DFT results

AsGdPd in P63mc by r²SCAN => V/N 20.4 Å^3/atom
P3O5F3 in P1 by r2SCAN+D4 => V/N 13.3 Å^3/atom
CuLa2O6Rh in P21/c by r²SCAN => V/N 12.2 Å^3/atom
CuIrLa2O6 in P-1 by r2SCAN+rVV10 => V/N 12.2 Å^3/atom
lithium thioantimonate in I-42m by r2SCAN+rVV10 => V/N 20.3 Å^3/atom
La2MgO6V in P21/c by r2SCAN+U => V/N 12.0 Å^3/atom
CdPt3O6 in Cmmm by r2SCAN+rVV10 => V/N 11.6 Å^3/atom
zinc-blende aluminum arsenide by PBE => V/N 23.5 Å^3/atom [expt.: volume = 22.67 Å³/atom (diffraction)]
CuOTl in I-4m2 by r2SCAN+rVV10 => V/N 18.2 Å^3/atom
Li2Mg3Te4 in P-3m1 by HSEsol => V/N 24.2 Å^3/atom
Cd2F5Na in C2/c by r²SCAN => V/N 14.2 Å^3/atom
CaCs2F6Mg in R-3m by r2SCAN0 => V/N 17.1 Å^3/atom
Cd2Cs3F7 in P4/mmm by r2SCAN+rVV10 => V/N 19.4 Å^3/atom
AgCs2I in Fm-3m by r2SCAN+rVV10 => V/N 44.6 Å^3/atom
AuMgRuSc in F-43m by r²SCAN => V/N 16.7 Å^3/atom
GdZnI5 in P4/n by r2SCAN+rVV10 => V/N 39.1 Å^3/atom